Computed values

Formula & Symmetry & Case & measured & Theory & Remark & Result \\
\hline
ordered Cd$_{0.75}$Zn$_{0.25}$Te & #215 & (100) facet & - & DFT (r2SCAN) & - & surface energy 0.37 J/m^2 \\
PbBiAl$_{2}$O$_{5}$F & #84 & - & - & DFT (r2SCAN) & - & bulk modulus K 63 GPa \\
Sr4TcO6 & R-3c & - & - & DFT (r2SCAN) & - & maximum local magnetic moment 1.68 μB; spontaneous magnetization 0.00 T; energy by which FM order is favored over the best competing order -15 meV per magnetic atom \\
CaYNi$_{4}$Si$_{4}$ & #65 & (131) facet, slab: large & - & DFT (r2SCAN) & - & meta-GGA (r2SCAN) adsorption energy for *H -0.50 eV; meta-GGA (r2SCAN) adsorption energy for *N -1.03 eV; hydrogen adsorption energy minus nitrogen adsorption energy with the r2SCAN meta-GGA functional 0.53 eV \\
BaSr$_{2}$Cu$_{2}$Sc$_{2}$O$_{5}$Te$_{2}$ & #139 & - & - & DFT (r2SCAN) & - & density 5.84 g cm⁻³; E$_{compound}$ − E$_{competing}$ phases 15 meV atom⁻¹; cohesive energy (E$_{coh}$) 5.44 eV atom⁻¹ \\
ThHfN$_{2}$ & #166 & (10$\bar{1}$4) facet & - & DFT (r2SCAN) & - & workfunction 1.98 eV \\
Eu$_{4}$MgC$_{3}$P$_{2}$ & #5 & - & - & DFT (r2SCAN) & - & rigidity modulus 30 GPa; E-modulus 78 GPa \\
Zn2Au3TaO6 & C2/m & - & - & DFT (r2SCAN) & - & enthalpy of formation -1.41 eV atom⁻¹ \\
Sr3MoO6 & P21/c & - & - & DFT (r2SCAN) & - & density 5.32 g cm⁻³; E$_{compound}$ − E$_{competing}$ phases -18 meV atom⁻¹; cohesive energy (E$_{coh}$) 5.68 eV atom⁻¹ \\
KBaHgSeSF & Pmmn & - & - & r²SCAN+rVV10 & - & net magnetic moment μ 0.00 Bohr magnetons per atom \\
NiRu & #59 & (110) facet & - & DFT (r2SCAN) & - & workfunction 5.05 eV \\
Cd$_{8}$GaP$_{15}$ & #1 & - & - & r²SCANh & - & theoretical band gap in the presence of spin-orbit coupling 0.97 eV; density 4.22 g cm⁻³; E$_{compound}$ − E$_{competing}$ phases 79 meV atom⁻¹ \\
WMo$_{14}$ & #87 & - & - & DFT (r2SCAN) & - & volume per atom 15.7 Å³/atom \\
L12 Fe3Ga & Pm-3m & - & - & DFT (r2SCAN) & - & enthalpy of formation -0.13 eV atom⁻¹ \\
Cu$_{11}$Au$_{7}$Si$_{2}$ & #5 & - & - & DFT (r2SCAN) & - & volume per atom 13.9 Å³/atom \\
Na5WSbSe8 & C2 & - & - & hybrid DFT (HSE06) & - & theoretical energy band gap 1.96 eV \\
TaIrSn & P-4m2 & - & - & DFT (r2SCAN) & - & density 13.63 g cm⁻³; cohesive energy (E$_{coh}$) 6.61 eV atom⁻¹; DOS(E$_{F}$) 0.016 per eV per atom \\
CsSc$_{2}$PaS$_{4}$ & #166 & - & - & DFT (PBEsol) & - & enthalpy of formation -1.79 eV atom⁻¹ \\
Li2NbO3 & Immm & (105) surface & - & DFT (r2SCAN) & - & surface energy 0.86 J/m^2 \\
Cu$_{4}$O$_{3}$ & #141 & (112) facet & - & r²SCAN+U+rVV10 & - & surface energy 1.29 J/m^2 \\
HgIn$_{2}$Te$_{2}$ & #11 & (012) facet & - & r²SCAN+rVV10 & - & workfunction 4.51 eV \\
La$_{4}$O$_{4}$Te & #139 & - & - & r²SCAN+D4 & - & enthalpy of formation -3.23 eV atom⁻¹ \\
MgBeSe$_{2}$ & #122 & - & - & r²SCAN+U, scaled to measurement & - & r2SCAN+U-derived photon energy of Mn(II) emission 2.15 eV \\
CH & #164 & (0001) facet & - & DFT (r2SCAN) & - & surface energy 0.03 J/m^2 \\
WBS$_{4}$ & #1 & - & - & HSE06+D3 & - & enthalpy of formation -0.65 eV atom⁻¹ \\
Pb7LaGdTh7Cl48 & P3, #143 & - & - & r²SCAN+rVV10 & - & enthalpy of formation -2.16 eV atom⁻¹ \\
TeO2 & C2/c & - & TeO2 (P41212): cohesive energy = 3.57 eV per atom (heats of formation); TeO2 (tetragonal 422, P41212): density = 5990 kg/m³ & r²SCAN+rVV10 & - & density 5.77 g cm⁻³; cohesive energy (E$_{coh}$) 3.84 eV atom⁻¹ \\
ordered Li$_{4}$Ba$_{1.5}$Sr$_{1.5}$Si$_{2}$N$_{6}$ & #3 & site: Sr1 & - & an estimate of Ce³⁺'s light (r²SCAN+U ΔSCF and a learned potential's force constants) & - & estimated ΔE$_{Stokes}$(Ce³⁺) 0.27 eV; estimated spectral width of each of the two luminescence bands of trivalent cerium at 300 K 215 meV \\
Ta$_{10}$Mo$_{7}$S$_{2}$ & #139 & - & - & r²SCAN+rVV10 & - & theoretical energy band gap 0.00 eV \\
Fe$_{3}$Al$_{3}$Si$_{2}$ & #52 & - & - & DFT (r2SCAN) & - & maximum local magnetic moment 1.53 μB; spontaneous magnetization 0.12 T; absolute DOS spin polarization at E$_{F}$ 59 % \\
Mo3S4 & R-3 & (10-11) surface & - & DFT (r2SCAN) & on (10−11), O next to Mo, H to S & energy barrier for H$_{2}$O dissociation from the molecularly adsorbed state (r²SCAN) 1.08 eV; r2SCAN dissociative adsorption energy of H$_{2}$O (adjacent fragments) -0.05 eV \\
Y2Si2O7 & P41212 & (102) surface & - & DFT (r2SCAN) & - & surface energy 1.40 J/m^2 \\